Crystal  Symmetry  System  Theory  Calculated electronic band gap [eV]  expt.
Zr3S5Te  P31m  -  HISS  1.67  -
beta-gallium oxide  C2/m  -  DD-RSH-CAM  5.91  band gap 4.6 eV (beta, monoclinic, powder, 300 K, diffuse reflectance)
TaZnGaMg  I-4m2  -  SCAN  0.00  -
ScCd2  P6/mmm  on the lattice of YCd2  LDA+SOC  0.00  -
AgCuMgSnTe₄  I-4  -  B3PW91  1.13  -
Ba₂ZrNbO₆  Fm-3m  -  HSE06  0.00  -
CdH₄O₂Br₂  C2/m  -  HSE06  4.42  -
ordered AlP₀.₂Sb₀.₈  R3m  under an applied pressure of 1.5 GPa  HSE03  0.81  -
Cu₅Al₃  Cmmm  -  LDA  0.00  -
ZrIrAl  P63/mmc  -  r2SCAN  0.00  -
Y2SSe2  R-3m  -  DD-RSH-CAM  2.86  -
KZn₂BO₃Cl₂  R32  -  PBE0  6.28  optical gap 6.39 eV (UV absorption)